Calculated properties

Task: estimate the HSE result for AgCuCdSiSe₄ (space group I4̄) (ε_[110] = +1.2%, uniaxial).
Answer: calculated E_g^dir 1.349 eV, energy relative to the unstrained structure 0.661 meV/atom and uniaxial stress (tension positive) 0.736 GPa

Task: estimate the DD-r2SCANH+SOC result for silver copper sulfide (space group Cmcm).
Answer: calculated E_g^dir 0.946 eV
In experiments on AgCuS (room-temperature orthorhombic (beta), Cmc21), the band gap is 0.9 eV (optical diffuse reflectance).

Q: What does HISS give for KMgCuS2 (space group P2/c) (at 1.5 GPa)?
A: The calculated E_g^dir is 4.109 eV.

Task: estimate the HSE result for RbKAlF5 (space group Pmmm).
Answer: calculated E_g^dir 8.493 eV

Q: What does DD-PBE0+SOC give for barium magnesium fluoride (space group Cmc2₁)?
A: The calculated E_g^dir is 12.35 eV.
As measured, it has an optical gap of 9.5 eV (absorption onset from transmission and excitation spectra).

Task: estimate the r²SCAN result for BeHg₃S₄ (space group I4̄2m) (under biaxial strain of +0.5% in the (001) plane).
Answer: calculated E_g^dir 0.795 eV

Q: What does TASK give for GaAl₂As₃ (space group I4̄m2) (under biaxial strain of +1.2% in the (110) plane)?
A: The calculated E_g^dir is 2.288 eV.

Task: estimate the rVV10 result for Cu₂TeBr₆ (space group R3̄).
Answer: calculated E_g^dir 1.050 eV

Q: What does GW (G0W0 from HSE06) give for antimony tribromide (space group P1̄) (at 4 gigapascals)?
A: The calculated E_g^dir is 3.079 eV.

Q: What does HSE give for Li₂LuAlO₄ (space group I4̄2m)?
A: The calculated E_g^dir is 6.678 eV.

Q: What does HISS give for Al₃B₂NAs₄ (space group R3m) (keeping the Ga₃B₂NAs₄ lattice) (remark: doubtful)?
A: The calculated E_g^dir is 0.529 eV.

Task: estimate the OFR2 result for YSc₃O₈ (space group Cm).
Answer: calculated E_g^dir 3.741 eV

Q: What does sX-LDA give for RbAg₂RhF₆ (space group R3̄)?
A: The calculated E_g^dir is 4.316 eV.

Task: estimate the GGA-PBEsol result for magnesium hexafluorostannate (space group Fm3̄m).
Answer: calculated E_g^dir 4.919 eV

Task: estimate the rVV10 result for SnGeBi₂S₅ (space group R3m) (remark: doubtful: the gap is so narrow that the bands may be crossed or inverted).
Answer: calculated E_g^dir 0.134 eV

Task: estimate the r2SCAN50 result for magnesium sulfate (space group Cmcm) (at 2.5 gigapascals).
Answer: calculated E_g^dir 11.90 eV

Q: What does r²SCAN give for ottemannite (tin sesquisulfide) (space group Pnma) (ε_[010] = +1.5%, uniaxial)?
A: The calculated E_g^dir is 1.024 eV.

Q: What does DFT-LDA give for GaAl₂N₃ (space group Immm)?
A: The calculated E_g^dir is 2.840 eV.
Measurements on GaAl2N3 (alloy, P63mc) find a band gap of 4.87 eV (film, optical transmittance and reflectance).

Task: estimate the HSE result for Mg₃NBi (space group Pm3̄m) (at 15 gigapascals).
Answer: calculated E_g^dir 1.622 eV

Task: estimate the HISS result for titanium dioxide-B ([001], [010] shear strain component = +1.5%).
Answer: calculated E_g^dir 5.368 eV
In experiments on unstrained TiO2 (anatase, I41/amd), the smallest direct gap is 3.98 eV (experiment quoted from earlier work).

Task: estimate the HSE result for wurtzite gallium nitride (space group P6₃mc).
Answer: calculated E_g^dir 3.199 eV
In experiments on it, the band gap is 3.5 eV (wurtzite).

Q: What does GW (G0W0 from HSE06) give for NbIrSi (space group F4̄3m)?
A: The calculated E_g^dir is 1.691 eV.

Task: estimate the HSE result for KNaZn₂P₂ (space group P3̄m1).
Answer: calculated E_g^dir 1.845 eV and direction-averaged hole mass m_h (harmonic mean) 0.247 m_0

Q: What does HSE give for Ge₂Sb₂S₂Te₃ (space group R3m)?
A: The calculated E_g^dir is 0.765 eV.